Simulation summary

MS2 gives tetragonal Mo5Si3 (I4/mcm) a volume of 14.1 Å³/atom. As measured, Mo5Si3 (I4/mcm) has a volume of 14.17 Å³/atom (diffraction).
revTPSS gives triclinic Rb2In2Te6O16 (No. 2) a lattice constant a of 5.821 Å, a lattice constant b of 7.681 Å, a lattice constant c of 11.174 Å, a cell angle α of 78.45 degrees, a cell angle β of 89.65 degrees and a cell angle γ of 72.07 degrees.